DFT results

When orthorhombic HfSnO4 (Cmmm) ((001) biaxial strain, ε∥ = -2.25%, ε⊥ = 0) is calculated with DFT-PBEsol, the avg. NN distance rNN is 2.030 angstrom, the minimum first-shell distance around O is 2.023 angstrom and the first-shell O bond distance (max.) is 2.059 angstrom.
We ran r2SCAN0 on monoclinic Hf2ZrTiO8 (Pm) and found that its calculated band gap is 5.73 eV.
We ran PBE+D3(BJ) on monoclinic TaSbSe5 (Pm) and found that its minimum first-shell distance around Sb is 2.599 angstrom and its first-shell Sb bond distance (max.) is 2.635 angstrom.
We ran PET-OMAD-S (machine-learned potential) on rock-salt AlAs (Fm-3m) and found that its V/N is 18.0 A^3/atom. In experiments on AlAs (F-43m), the volume is 22.67 Å³/atom (diffraction).
We ran DFT-r2SCAN on fcc rhodium metal and found that its bulk modulus K is 283 GPa. In experiments on it, the bulk modulus is 269 GPa.
We ran DFT-PBEsol on SnSiO4 (I41/amd) and found that its crystallographic density Dx is 5.451 g/cc, its avg. NN distance rNN is 1.713 angstrom, its lattice constant a is 6.495 angstrom, its lattice constant c is 6.088 angstrom and its mean distance between the tin site and the 8 closest atoms is 2.181 angstrom.
When rhombohedral TiTaNb2N4 (R-3m) is calculated with DFT-PBEsol, the formation energy per atom is -1.37 eV atom⁻¹.
When orthorhombic SnHfSi2O8 (Imm2) ((001)-plane biaxial strain: -0.8%) is calculated with DFT-PBEsol, the harmonic average of the effective mass of holes over crystal directions is 1.534 m_0, the energy relative to the unstrained structure is 1.707 meV/atom and the mean in-plane normal stress in the tension-positive convention is -3.001 GPa.
When trigonal VTa5C6 (P-3m1) is calculated with DFT-r2SCAN, the crystallographic density Dx is 13.20 g/cc, the avg. NN distance rNN is 2.201 angstrom, the lattice constant a is 3.130 angstrom, the lattice constant c is 15.24 angstrom and the mean distance between the vanadium site and the 6 closest atoms is 2.150 angstrom.
When rhombohedral Sc2InGaO6 (R3) ((0001) biaxial strain, ε∥ = +1.5%, ε⊥ = 0) is calculated with PW91, the electron effective mass is 0.42 m_0.
When cubic indium monosulfide (Fm-3m) is calculated with SCAN (remark: doubtful: it includes the strain energy of another functional's geometry), the total energy with respect to the P-6m2 structure is 181.2 meV/atom.
We ran DFT-PBE on trigonal HfGeSi2O8 (P3m1) and found that its formation energy per atom is -2.60 eV atom⁻¹.